Formula	Space group	Case	Method	Remark	Result	experiment
VNCl	Cmmm	at 4 GPa	DFT-PBE	-	DOS within ~0.2 eV of E_F 0.358 states/eV per atom; electron spin polarization in an energy window around E_F 59.57 %; maximum atom-resolved spin moment 0.710 μB	-
NiAs-type MoN	-	-	optB86b-vdW	-	DOS within ~0.2 eV of E_F 0.471 states/eV per atom; ⟨v_F⟩ 6.890 10⁵ m/s	-
KBiZr2O6	No. 225	-	r2SCAN+SOC	-	calculated lowest direct bandgap 0.728 eV	-
IrPt	No. 221	-	DFT-PBE	-	volume 15.4 A^3/atom	-
CaZrO3	No. 148	-	rigid-ion Morse (force field)	without LO-TO splitting	highest phonon wavenumber at q = 0 (without LO–TO splitting) 760 cm⁻¹	-
InSe	-	sheet	PBE0@PBE	-	calculated VBM–CBM gap 3.07 eV	-
ScGaO3	No. 155	-	DFT-PBE	without LO-TO splitting	highest phonon wavenumber at q = 0 (without LO–TO splitting) 625 cm⁻¹	-
rutile-type ZrO2	P42/mnm	+1% biaxial strain in the (001) plane, other dimensions held	DFT-PBEsol	-	lowest optical phonon frequency at Γ (imaginary shown as negative) 119.5 cm⁻¹; relative permittivity ε_r (electronic contribution, averaged over directions) 5.144; polarization-averaged long-wavelength refractive index 2.268; optical birefringence (extraordinary minus ordinary) 0.146	unstrained ZrO2 (phase not stated): electronic permittivity = 4.8 (refractive index squared), refractive index = 2.05 (at 525 nm, approximate, for 500-550 nm), size of the birefringence = 0.07
Pb2ZrTiO6	No. 25	-	DFT-PBE	-	volume 14.3 A^3/atom	-
CuNiO4	-	sheet, +3% biaxial strain in its plane	PBE+U	-	maximum atom-resolved spin moment 0.612 μB	-
MgCo3O4	Pm	-	DFT-PBEsol	-	magnetic moment per atom 1.12 μB per atom	-
wurtzite InSb	No. 186	-1% biaxial strain in the (0001) plane	DFT (LDA)	-	energy difference ΔE with respect to the unstrained lattice 2.191 meV/atom; average of the two in-plane principal stresses (tension taken as positive) -1.024 GPa	-
Bi3SbSe6	No. 160	-	DFT-r2SCAN	doubtful: the gap is so narrow that the bands may be inverted	hole eff. mass (directional harmonic avg.) 0.126 m_e	-
Ba2HfTiSe6	No. 164	-	r2SCAN+rVV10	-	DOS within ~0.2 eV of E_F 0.211 states/eV per atom	-
LiLu4ScS8	F-43m	-	LAK	-	electron effective mass m* 0.65 m_e	-
HfZrTiN3	No. 156	-	PET-MAD-S 1.6 (machine-learned potential)	-	Hill-averaged shear modulus G_H 140.4 GPa; E_VRH 347.6 GPa; C11 390.6 GPa; C12 111.2 GPa; C13 153.8 GPa; C33 371.6 GPa	-
SnSiO4	C2	-1% biaxial strain in the (001) plane	DFT-PBE	doubtful	hole eff. mass (directional harmonic avg.) 6.748 m_e	-
trigonal Te	-	+1% biaxial strain in the (10-10) plane	PBE+D3(BJ)	without LO-TO splitting	highest phonon wavenumber at q = 0 (without LO–TO splitting) 126 cm⁻¹	unstrained Te (P3221): highest zone-centre phonon = 141 cm⁻¹ (Raman at room temperature)
ZrTaSi4	C2/m	-	DFT-r2SCAN	-	ΔE_f -0.44 eV/atom	-
2H-SiC	-	-1% biaxial strain in the (0001) plane	PBE0@PBE	-	calculated VBM–CBM gap 3.75 eV	unstrained SiC (2H, P63mc): band gap = 3.3 eV
Sr2SnGeF8	No. 99	-	r2SCAN+rVV10	-	volume 14.7 A^3/atom	-
Na2HCl	R-3m	-1% biaxial strain in the (10-10) plane	PBEsol+D3(BJ)	without LO-TO splitting	highest phonon wavenumber at q = 0 (without LO–TO splitting) 715 cm⁻¹	-
GaAlBN3	No. 156	at 12 GPa	LAK	-	electron effective mass m* 0.41 m_e	-
BaSr2Sn3O9	No. 123	-	DFT-r2SCAN	-	ΔE_f -2.49 eV/atom	-